Compound, Space group, System, Theory, Remark, Result, experiment
YSiGeNbS8, "I-4m2, tetragonal", -, r²SCAN, -, hole mass (harmonic mean over directions) 1.101 m_e, -
SrCaAsI, "Pmm2, orthorhombic", -, LDA, -, calculated band gap 0.54 eV, -
potassium tetrafluoroargentate(II), "I4/mmm, tetragonal", -, r²SCAN, -, volume 17.4 Å³/atom, "K2AgF4 (Cmce): volume 17.95 Å³/atom (200 K, diffraction)"
Hf2Zr3TiN6, "Cm, monoclinic", -, PBEsol, -, shortest distance from N to its first shell of neighbours 2.184 Å; longest distance from N to its first shell of neighbours 2.314 Å, -
ScB3N4, "P-6m2, hexagonal", -, PBE+D3(BJ), -, energy of formation 0.18 eV/atom, -
A-type scandium oxide, -, "ε_[11-20] = +2.4%, uniaxial", rigid-ion Morse (force field), doubtful: it relaxed to a cell whose proportions differ from the given one's by over 8%, volume 11.9 Å³/atom, unstrained Sc2O3 (Ia-3): volume 11.92 Å³/atom (diffraction)
WSi3O8, "C2, monoclinic", -, PBEsol, "doubtful: a missing or small moment may come from starting with too little spin, or none", hole mass (harmonic mean over directions) 6.589 m_e, -
YBi2, "Cmce, orthorhombic", -, r2SCAN+rVV10, -, calculated band gap 0.00 eV, -
rock-salt hafnium nitride, -, at 6 gigapascals, PBE, -, calculated band gap 0.00 eV, "HfN (Fm-3m) at ambient pressure: band gap 0 eV (a metal, no gap)"
MgZn2O3, "P3m1, trigonal", -4.5% equibiaxial strain in (10-10), HSE06@PBE, -, calculated smallest direct gap 2.843 eV, "MgZn2O3 (alloy, P63mc): band gap 3.99 eV (film, optical transmission)"
kalsilite (KAlSiO4), P63, -, GLLB-SC, -, hole mass (harmonic mean over directions) 2.674 m_e, -
Fe2Ni, I4/mmm, at 3 GPa, PBE, -, change in volume -1.755 %, -
NbOS, Cmmm, at 9 GPa, PET-OMAD-S (machine-learned potential), -, volume 14.5 Å³/atom, -
Hf2AuCuSi4, "P-4m2, tetragonal", -, PET-MAD-S 1.6 (machine-learned potential), -, shear modulus (Hill average) 75.68 GPa; Young's modulus (Hill average) 189.8 GPa; elastic constant C11 222.7 GPa; elastic constant C12 99.32 GPa; elastic constant C13 89.13 GPa; elastic constant C33 170.3 GPa, -
CdSiSeTe2, -, "sheet, in-plane uniaxial ε = -1%, ⊥ shortest lattice translation", WC, doubtful, density of states within about 0.2 eV of the Fermi level 0.370 states/eV per atom, -
BaPbZr2O6, "Cm, monoclinic", -, MACE-MPA-0+D3(BJ) (machine-learned potential), doubtful, lowest optical phonon at the zone centre (negative if imaginary) -38.25 cm⁻¹, -
Cu2Cr6B4O17, "Cm, monoclinic", -, PBE+U, -, largest spin moment on one atom 2.930 μB, -
Nd2Zn3Tl3, Pmmm, +1.6% biaxial strain in the (010) plane, PBE, -, longest distance from Zn to its first shell of neighbours 3.460 Å; strain normal to the (010) plane -2.124 %, -
RhCuAl2, P4/mmm, -, SevenNet-0 (machine-learned potential), doubtful: it relaxed to a cell whose proportions differ from the given one's by over 8%, shear modulus (Hill average) 34.26 GPa; Young's modulus (Hill average) 96.09 GPa; elastic constant C11 189.1 GPa; elastic constant C12 146.3 GPa; elastic constant C13 146.4 GPa; elastic constant C33 221.4 GPa, -
GaAlO3, "R3c, rhombohedral", -3% equibiaxial strain in (0001), PET-OMat-S (machine-learned potential), -, volume 9.0 Å³/atom, -
W5Mo2N7, "P-6m2, hexagonal", -, r²SCAN, -, lattice constant a 2.861 Å; lattice constant c 20.21 Å; density 14.01 g/cm³; mean distance to the nearest neighbour 2.171 Å; shortest distance from N to its first shell of neighbours 2.142 Å; longest distance from N to its first shell of neighbours 2.250 Å, -
GeZr3O8, "P-4m2, tetragonal", -, PBEsol, -, mean electron mass 0.35 m_e, -
Cu2GaAlO4, "P-3m1, trigonal", +1% equibiaxial strain in (0001), WC, -, calculated band gap 1.14 eV, "unstrained CuAl0.5Ga0.5O2 (alloy, R-3m): band gap 2.84 eV (optical absorption)"
rhombohedral perovskite lanthanum gallate, -, -, SCAN, -, calculated smallest direct gap 4.519 eV, "LaGaO3 (orthorhombic perovskite, Pnma): band gap 4.4 eV"